First-principles data

We ran DFT (r2SCAN) on Ta3Cr (P4/mmm) (under biaxial strain of +1% in the (100) plane) and found that its lowest zone-center optical phonon frequency (negative if imaginary) is 89.70 cm⁻¹.
When NbZr5C6 (P-3m1) is calculated with hybrid DFT (HSE06), the DOS within ~0.4 eV of EF is 0.168 states/eV per atom.
When Mg2CoSn (P63/mmc) is calculated with HSE12s, the lowest zone-center optical phonon frequency (negative if imaginary) is 85.35 cm⁻¹.
When V3C4 (Immm) (same cell size and shape as V3B4) is calculated with DFT (r2SCAN), the mean nearest-neighbour distance is 1.839 Å and the C-site bond distance averaged over the first neighbor shell is 1.960 Å.
We ran DFT (PBEsol) on Mn6N (P-31m) (under biaxial strain of -0.8% in the (0001) plane) and found that its lowest zone-center optical phonon frequency (negative if imaginary) is 191.1 cm⁻¹.
When BaCa2F6 (Immm) is calculated with DFT (r2SCAN) (remark: without LO-TO splitting), the highest-frequency Γ mode without LO–TO splitting is 373 cm⁻¹.
We ran PET-MAD-S 1.6 (machine-learned potential) on SnPtTe4 (Imma) and found that its GH is 15.83 GPa, its Young's modulus E in the Hill approximation is 39.61 GPa, its Poisson's ratio (Voigt–Reuss–Hill average) is 0.251, its longitudinal wave speed cL in a polycrystal is 2.569 km s⁻¹, its transverse elastic wave velocity in the polycrystal is 1.481 km s⁻¹ and its θD from elastic constants is 154.8 K.
When SnPbGe4 (Cm) is calculated with DFT-LDA, the V/N is 25.9 Å3/atom.
When Cr3N (P6322) (under biaxial strain of -1.5% in the (0001) plane) is calculated with HSE12s, the DOS within ~0.2 eV of EF is 0.637 states/eV per atom, the energy difference ΔE with respect to the unstrained lattice is 8.033 meV atom⁻¹ and the mean biaxial stress (tension positive) is -8.950 GPa.
We ran hybrid DFT (HSE06) on CaYIrRh3 (R3m) (remark: without LO-TO splitting) and found that its highest-frequency Γ mode without LO–TO splitting is 253 cm⁻¹.
When monoclinic nickel diphosphide (under biaxial strain of +3% in the (010) plane) is calculated with DFT (r2SCAN), the V/N is 15.4 Å3/atom. Experiment gives unstrained NiP2 (C2/c) a volume of 14.59 Å³/atom (diffraction).
We ran hybrid DFT (HSE06) on Cs4SSe (P4/mmm) (remark: doubtful) and found that its hole eff. mass (directional harmonic avg.) is 2.140 m0.
When CsLaTi2O6 (C2/m) is calculated with DFT (PBEsol) (remark: doubtful), the hole eff. mass (directional harmonic avg.) is 1.179 m0.
We ran hybrid DFT (HSE06) on Ag2B2Te3Se (C2) and found that its density is 6.368 g/cm3, its mean nearest-neighbour distance is 2.313 Å, its unit-cell edge length a is 11.42 Å, its lattice constant b is 6.135 Å, its cell length c is 5.950 Å and its conventional-cell β is 119.0 deg.
When BaCaOS (P63mc) is calculated with DFT (r2SCAN), the computed lowest direct bandgap is 3.970 eV.
We ran PET-OMat-S (machine-learned potential) on ZnCd5S4Se2 (Cm) and found that its lowest zone-center optical phonon frequency (negative if imaginary) is 39.33 cm⁻¹.